{"compound": "Na2GeN2", "space_group": "#139", "system": "-0.75% biaxial strain in the (100) plane", "method": "CHGNet 0.3.0 (machine-learned potential)", "remark": "without LO-TO splitting", "top optical phonon [cm-1]": 860}
{"compound": "TiIrCoGe", "space_group": "#119", "system": "-1% uniaxial strain along [001]", "method": "SG4", "volume [Å³/atom]": 13}
{"compound": "Nb3Cr", "space_group": "P4/mmm", "method": "PBEsol", "volume [Å³/atom]": 16}
{"compound": "NiRu3Cu8", "space_group": "#164", "method": "WC", "density of states within about 0.4 eV of the Fermi level [states/eV per atom]": 0.746}
{"compound": "KNa2As", "space_group": "#160", "method": "WC", "energy of formation [eV/atom]": -0.4}
{"compound": "Au2AgSn2", "space_group": "#164", "system": "on the lattice of Pd2AgSn2", "method": "optB88-vdW", "remark": "doubtful", "density of states within about 0.2 eV of the Fermi level [states/eV per atom]": 0.334}
{"compound": "Na2Be2PAs", "space_group": "P-6m2", "method": "rSCAN", "energy of formation [eV/atom]": -0.6}
{"compound": "Ba2Zn2SiPb", "space_group": "#187", "system": "+1.5% shear strain between [1-100] and [11-20]", "method": "r2SCAN", "theoretical band gap [eV]": 0.0}
{"compound": "Mg3Pd2PtGa3", "space_group": "#189", "method": "AM05", "remark": "doubtful: it relaxed to a cell whose proportions differ from the given one's by over 8%", "volume [Å³/atom]": 16}
{"compound": "CaPbHf2O6", "space_group": "#44", "method": "r2SCAN", "hole mass (harmonic mean over directions) [m_e]": 1.776}
{"compound": "AlB2N3", "space_group": "P3m1", "method": "vdW-DF2", "volume [Å³/atom]": 8}
{"compound": "Mg2Si2PAs3", "space_group": "#5", "method": "r2SCAN", "mean electron mass [m_e]": 0.35}
{"compound": "TiCu2", "space_group": "#227", "method": "LDA", "remark": "doubtful: differences from other cells or methods may come from unequal k-meshes, smearings or other settings", "largest spin moment on one atom [μB]": 0.798}
{"compound": "AlN", "space_group": "Fm-3m", "system": "+1.2% biaxial strain in the (001) plane", "experimental value": "AlN (F-43m): smallest direct gap = 5.93 eV (film, spectroscopic ellipsometry)", "method": "r2SCAN", "theoretical smallest direct gap [eV]": 6.336}
{"compound": "RaO", "space_group": "P63/mmc", "method": "HISS", "volume [Å³/atom]": 22}
{"compound": "WC-type MoP", "method": "r²SCAN+rVV10", "density of states within about 0.4 eV of the Fermi level [states/eV per atom]": 0.379, "Drude plasma energy (mean over directions) [eV]": 5.543, "Drude plasma energy (in the basal plane) [eV]": 5.218, "Drude plasma energy (along c) [eV]": 6.142, "resistivity times mean free path, ρλ (mean over directions) [10⁻¹⁶ Ω m²]": 11.42, "resistivity times mean free path, ρλ (in the basal plane) [10⁻¹⁶ Ω m²]": 13.04}
{"compound": "tungstenite (WS2)", "space_group": "#194", "method": "r²SCAN+D3(BJ)", "lowest optical phonon at the zone centre (negative if imaginary) [cm⁻¹]": 25.78}
{"compound": "Ag2Se", "space_group": "#19", "experimental value": "volume = 19.86 Å³/atom (290 K, diffraction)", "method": "PET-OMAD-S+D3(BJ) (machine-learned potential)", "remark": "doubtful: it relaxed to a cell whose proportions differ from the given one's by over 8%", "volume [Å³/atom]": 18}
{"compound": "B5Bi2As2Sb", "space_group": "R3m", "system": "-1% biaxial strain in the (0001) plane", "method": "MACE-MPA-0 (machine-learned potential)", "energy relative to the unstrained cell [meV/atom]": 1.998, "mean in-plane stress, positive in tension [GPa]": -1.879}
{"compound": "Sc2InAlN4", "space_group": "#10", "system": "+2.4% uniaxial strain along [100]", "method": "DD-RSH-CAM", "theoretical band gap [eV]": 2.8}
{"compound": "GaAl3Sb3As", "space_group": "#25", "method": "HSE06", "volume [Å³/atom]": 28}
{"compound": "Nb3Ta4Mo", "space_group": "#123", "method": "WC", "remark": "doubtful: it includes the strain energy of another functional's geometry", "energy of formation [eV/atom]": 0.0}
{"compound": "Ta2NbIrNi2", "space_group": "#107", "method": "HISS", "volume [Å³/atom]": 15}
{"compound": "CuSc3N2S2", "space_group": "#115", "method": "PBEsol", "volume [Å³/atom]": 16}